According to r2SCAN, Lu2W3O12 in R3 has a mean atomic volume of 22.2 Å³ per atom. When RbAu (Pm-3m) is measured, the volume is 34.64 Å³/atom (diffraction). According to r²SCAN+rVV10, RbAu (rubidium auride) in F$\bar{4}$3m has a mean atomic volume of 56.6 Å³ per atom. According to HSE06, Al$_4$FeN$_5$ in I$\bar{4}$ has a theoretical direct band gap of 3.44 eV. At the r2SCAN level, a (210)-oriented surface of PtSi$_2$ in Fm$\bar{3}$m shows a WF of 4.94 eV. According to r2SCAN, Nd7ThB48 in Pm-3m has a bulk elastic modulus of 184 GPa. At the r²SCAN+rVV10 level, Cu3TaTe4 in P-43m shows a D$_{calc}$ of 7.12 g/cm3, a formation energy ΔE$_{cp}$ relative to the most competing phases of -70 meV atom⁻¹ and a cohesive energy of the solid of 4.14 eV/atom. At the r²SCAN+D4 level, LuTe2 in P-3m1 shows a mean atomic volume of 33.2 Å³ per atom. According to r2SCAN, BiNiO$_{21}$Pb$_6$Si$_6$Tl in R$\bar{3}$ (remark: the magnetic order is undecided) has a maximum local magnetic moment of 1.66 Bohr magnetons, a magnetization of 0.04 T and an energetic preference for ferromagnetism over the lowest-lying alternative ordering of 0.0 meV per magnetic atom.